DFT results

W$_{3}$MoS$_{3}$Se$_{5}$ (P3m1), ε$_{biax}$ = +1% in the (0001) plane | PET-OMAD-S+D3(BJ) (machine-learned potential) | lowest optical phonon at the zone centre (negative if imaginary) 21.83 cm⁻¹
Pb$_{3}$Si$_{2}$ (R-3m) | DFT (PBEsol) | lowest optical phonon at the zone centre (negative if imaginary) 16.22 cm⁻¹
HfCuSi$_{2}$ (P4/nmm), ε$_{biax}$ = +1.2% in the (001) plane | DFT (r2SCAN) | lowest optical phonon at the zone centre (negative if imaginary) 106.5 cm⁻¹
BaIn2O4 (I41/amd), on the lattice of BaAu2O4 | r2SCAN+D3(BJ)-ATM | lowest optical phonon at the zone centre (negative if imaginary) 88.17 cm⁻¹ | mean electronic relative permittivity 4.027 | long-wavelength refractive index (mean over directions) 2.007 | birefringence (extraordinary less ordinary index) 0.040
A-type yttrium oxide, ε_[1-100] = +2.25%, uniaxial | DFT (PBEsol) | lowest optical phonon at the zone centre (negative if imaginary) 139.5 cm⁻¹ | mean lattice thermal conductivity at 300 K 5.261 W/(m K) | lattice thermal conductivity along the c axis at 300 K 5.305 W/(m K) | mean lattice thermal conductivity at 300 K with a single isotope of each element 5.263 W/(m K) [lab value: unstrained Y2O3 (Ia-3): thermal conductivity = 13.6 W/(m K) (single crystal), thermal conductivity = 13.5 W/(m K) (approximate value)]
La2AgIn3 (P3m1), at 3 GPa | PET-MAD-S 1.6 (machine-learned potential) | lowest optical phonon at the zone centre (negative if imaginary) 78.32 cm⁻¹
SrRu$_{2}$SiP (I4mm) | DFT (PBEsol) | lowest optical phonon at the zone centre (negative if imaginary) 133.3 cm⁻¹ | resistivity from phonons at 300 K (in the basal plane) 22.11 μΩ cm | resistivity from phonons at 300 K (along c) 16.06 μΩ cm | electron-phonon coupling constant λ 0.293 | electrons' mean free path at 300 K 8.478 nm
WGe2 (I4/mmm), -0.75% uniaxial strain along [100] | hybrid DFT (HSE06) | lowest optical phonon at the zone centre (negative if imaginary) 170.3 cm⁻¹
Sr$_{2}$RuCdO$_{6}$ (C2/m) | DFT (r2SCAN) | lowest optical phonon at the zone centre (negative if imaginary) 63.61 cm⁻¹
NbIr$_{2}$ (I4/mmm) | vdW-DF | lowest optical phonon at the zone centre (negative if imaginary) 59.45 cm⁻¹
Rb$_{2}$MgSnSe$_{4}$ (I-4) | DFT (r2SCAN) | lowest optical phonon at the zone centre (negative if imaginary) 35.62 cm⁻¹ | mean electronic relative permittivity 4.407 | long-wavelength refractive index (mean over directions) 2.099 | birefringence (extraordinary less ordinary index) -0.078
Pd$_{2}$Ni$_{2}$GeSi (P4mm) | DFT (PBEsol) | lowest optical phonon at the zone centre (negative if imaginary) 115.6 cm⁻¹ | resistivity from phonons at 300 K (in the basal plane) 10.81 μΩ cm | resistivity from phonons at 300 K (along c) 11.29 μΩ cm | electron-phonon coupling constant λ 0.119 | electrons' mean free path at 300 K 26.60 nm
Al$_{7}$As$_{2}$Sb$_{5}$ (R3m), ε_[11-20] = +1%, uniaxial | PET-OMAD-S (machine-learned potential) | lowest optical phonon at the zone centre (negative if imaginary) 31.08 cm⁻¹
Ti$_{2}$VSi$_{3}$ (Amm2), external pressure of 12 GPa | DFT (r2SCAN) | lowest optical phonon at the zone centre (negative if imaginary) 175.9 cm⁻¹
cadmium stannate (Pbam) | hybrid DFT (HSE06) | lowest optical phonon at the zone centre (negative if imaginary) 76.83 cm⁻¹
Cu$_{3}$SbS$_{4}$ (P-43m) | SevenNet-l3i5 (machine-learned potential) | lowest optical phonon at the zone centre (negative if imaginary) 52.11 cm⁻¹
LiH$_{2}$I (P2$_{1}$/m) | SevenNet-0+D3(BJ) (machine-learned potential) (remark: doubtful) | lowest optical phonon at the zone centre (negative if imaginary) -239.3 cm⁻¹
Ge2BiSbSe5 (Cm) | PET-MAD-S 1.6 (machine-learned potential) | lowest optical phonon at the zone centre (negative if imaginary) -86.33 cm⁻¹
TaNbCo$_{2}$Si$_{2}$ (P-4m2), +1.5% biaxial strain parallel to (001), zero out-of-plane strain | DFT (PBEsol) | lowest optical phonon at the zone centre (negative if imaginary) 144.2 cm⁻¹
ordered In$_{0.8}$Al$_{0.2}$As (I-4) | DFT (r2SCAN) | lowest optical phonon at the zone centre (negative if imaginary) 64.62 cm⁻¹
Pt$_{2}$AgGa$_{2}$ (P-3m1) | DFT (PBEsol) | lowest optical phonon at the zone centre (negative if imaginary) 70.39 cm⁻¹
AuAs (Imma) | DFT (PBEsol) | lowest optical phonon at the zone centre (negative if imaginary) 47.27 cm⁻¹
Sr$_{4}$SnTe$_{5}$ (I4/mmm), ε_[001] = -0.75%, uniaxial | DFT (r2SCAN) | lowest optical phonon at the zone centre (negative if imaginary) -73.03 cm⁻¹
Ag4RhCu (I422), on the lattice of Mg4RhCu | MACE-MPA-0 (machine-learned potential) | lowest optical phonon at the zone centre (negative if imaginary) 31.09 cm⁻¹
La2AgAuIn2Ga4 (C2), +1.6% biaxial strain in the (001) plane, other dimensions held | PET-OMat-S (machine-learned potential) | lowest optical phonon at the zone centre (negative if imaginary) 35.09 cm⁻¹
LiBaBi (P4/nmm) | SevenNet-l3i5 (machine-learned potential) | lowest optical phonon at the zone centre (negative if imaginary) 45.51 cm⁻¹
Ti$_{2}$PtS$_{2}$Se$_{4}$ (P3m1) | r2SCAN+rVV10 | lowest optical phonon at the zone centre (negative if imaginary) 24.32 cm⁻¹
MgHg$_{4}$STe$_{4}$ (Imm2), ε_[001] = -1%, uniaxial | MACE-MPA-0 (machine-learned potential) | lowest optical phonon at the zone centre (negative if imaginary) 18.44 cm⁻¹
M-type lutetium tantalate, ε$_{biax}$ = -0.8% in the (001) plane | DFT (PBEsol) | lowest optical phonon at the zone centre (negative if imaginary) 107.2 cm⁻¹ | mean electronic relative permittivity 4.847 | long-wavelength refractive index (mean over directions) 2.201 [lab value: unstrained LuTaO4 (M'-type fergusonite, P2/a, P2/c): electronic permittivity = 4.18 (ceramic, 300 K, infrared reflectivity fit)]
Cr$_{2}$Co (Fd-3m), -1.5% biaxial strain parallel to (111), zero out-of-plane strain | DFT (r2SCAN) | lowest optical phonon at the zone centre (negative if imaginary) 141.0 cm⁻¹
CsRbBr$_{2}$F$_{2}$ (I4mm) | r2SCAN+D3(BJ) | lowest optical phonon at the zone centre (negative if imaginary) 35.10 cm⁻¹ | mean electronic relative permittivity 2.751 | long-wavelength refractive index (mean over directions) 1.659 | birefringence (extraordinary less ordinary index) 0.401
LiPtGa (P6$_{3}$/mmc) | PET-OMat-S (machine-learned potential) | lowest optical phonon at the zone centre (negative if imaginary) -33.15 cm⁻¹